First-principles data

Formula	Symmetry	Case	Theory	Remark	Result	expt.
Ca1 O6 Sc2 Zr1	R32, no. 155	-	DFT-PBE	-	atomic volume 13 Å3/atom	-
C1 O6 Si2	C222, no. 21	-	mBJ	doubtful	harmonic mean of the directional hole effective masses 3.140 m_e	-
Ta2O5	Pmmn	+0.5% biaxial strain in the (100) plane	DFT-PBEsol	-	theoretical band-gap energy 2.2 eV	unstrained Ta2O5 (phase not stated): band gap = 4.0 eV (approximate)
Co2 Fe2 N1	P4/mmm, no. 123	(001) in-plane biaxial strain of +0.8%	DFT-PBE	-	DOS near EF (about ±0.2 eV) 0.900 states/eV per atom; spin polarization near EF -56.49 %; largest on-site spin moment 2.257 μB; strain energy per atom 1.555 meV/atom; mean biaxial stress (tension positive) 2.954 GPa	-
As1 Hf1 I1	P3m1, no. 156	(0001) in-plane biaxial strain of -2%	WC	-	theoretical Eg (direct) 1.492 eV	-
MgCd2ZnSe4	R3m	-	SevenNet-0 (machine-learned potential)	-	C44 14.17 GPa; VRH Poisson's ratio 0.343; longitudinal wave speed cL in a polycrystal 3.814 km/s; polycrystalline transverse sound velocity 1.867 km/s; Debye temperature (elastic) 206.6 K	-
Nb1 O4 Ti1	P-4m2, no. 115	under 1.5 GPa	DFT-PBEsol	-	magnetic moment 0.1 μ_B/atom	-
S3 Se1 Ti2	-	2D sheet	DFT-PBEsol	-	ΔEf -1.3 eV atom⁻¹	-
TiPtSi	F-43m	-1% uniaxial strain along [001]	GW (G0W0 from PBEsol)	-	theoretical Eg (direct) 2.282 eV	-
In3 N5 Y2	R-3m, no. 166	-	DFT-PBEsol	-	ΔEf -0.7 eV atom⁻¹	-
NiCu	P-3m1	on the lattice of NiPt	DFT-PBE	-	theoretical band-gap energy 0.0 eV	-
Al1 Co1 Zn1	F-43m, no. 216	-	DFT-PBEsol	-	density 5.807 g/cm³; ⟨dNN⟩ 2.413 Å; unit-cell edge length a 5.573 Å; average Co-site bond length (8 nearest neighbors) 2.413 Å	-
trigonal Se	P3221, no. 154	(11-20) in-plane biaxial strain of +3.6%	PBE+D3	-	theoretical band-gap energy 0.3 eV	unstrained Se (hexagonal, P3121): band gap = 1.74 eV (300 K)
α-MgCl2	R-3m	-	PET-OMAD-S+D3(BJ) (machine-learned potential)	-	C44 5.35 GPa; VRH Poisson's ratio 0.283	-
rutile HfO2	-	-	DFT-r2SCAN	-	C44 109.2 GPa; VRH Poisson's ratio 0.294	HfO2 (phase not stated): Poisson's ratio = 0.2
Fe2 Mn1 O4	Fd-3m, no. 227	-	RPBE	-	largest on-site spin moment 3.894 μB	ordered moment = 4.6 μB (spinel, powder, for Mn, 4.2 K, mean over tetrahedral A site, about 81% Mn, rest Fe, neutron diffraction)
orthorhombic LaInO3	-	(001) in-plane biaxial strain of +2%	PBE0@PBE	-	theoretical Eg (direct) 4.564 eV	-
Ag5CuSn2	Pm	+2% uniaxial strain along [010]	DFT-PBE	-	DOS near EF (about ±0.4 eV) 0.270 states/eV per atom	-
S6 Se2 Sn3 Zr1	Cm, no. 8	-	MACE-MPA-0 (machine-learned potential)	-	atomic volume 25 Å3/atom	-
Cu3 S2 Se2 V1	Cmm2, no. 35	(010) in-plane biaxial strain of -2.4%	DFT-r2SCAN	-	longest center-to-vertex distance in the Se coordination polyhedron 2.416 Å; lattice strain Δd/d0 of the (010) planes 1.781 %	-
Bi1 In1	P4/nmm, no. 129	under uniaxial strain of +1.2% in the [001] direction	DFT-PBE	-	theoretical band-gap energy 0.0 eV	-
1T-VS2	P-3m1, no. 164	with the lattice vectors of PtS2	PBE+D3(BJ)	without LO-TO splitting	highest phonon wavenumber at q = 0 (without LO–TO splitting) 322 cm^-1	unstrained VS2 (P-3m1): highest zone-centre phonon = 390 cm⁻¹ (powder, 5 K, far-infrared absorption in a CsI pellet)
C4 Sr1 Zr1	C2/m, no. 12	-	DFT-PBEsol	-	average Sr-site bond length (10 nearest neighbors) 2.789 Å	-
Br2 H1 K1 Mg1	Pmmm, no. 47	-	DFT (LDA)	-	incompressibility 34 GPa	-
Sr2HfTiO6	Amm2	-	DFT-PBEsol	-	harmonic mean of the directional hole effective masses 1.377 m_e	-
PdPtGeSi	Pm	-1.2% uniaxial strain along [001]	DFT (LDA)	-	theoretical band-gap energy 0.0 eV	-
Ca3PCl3 perovskite	-	with the lattice vectors of Ca3AsCl3	AM05	-	theoretical Eg (direct) 1.861 eV	-
H2 Se1 Si1	P4/mmm, no. 123	-	SCAN	-	atomic volume 13 Å3/atom	-
InGa4AsSb4	R3m	-	vdW-DF-C09	-	DOS near EF (about ±0.2 eV) 0.047 states/eV per atom	-
Cr1 Hf4 N6 Nb1	P-3m1, no. 164	under uniaxial strain of +1.2% in the [0001] direction	PET-OMat-S (machine-learned potential)	-	atomic volume 11 Å3/atom	-
As1 Bi5 Se3 Te3	P3m1, no. 156	-	DFT (LDA)	-	ΔEf -0.2 eV atom⁻¹	-
Ag1 In1 Li4 Sn2	R-3m, no. 166	-	PET-OMat-S (machine-learned potential)	without LO-TO splitting	highest phonon wavenumber at q = 0 (without LO–TO splitting) 329 cm^-1	-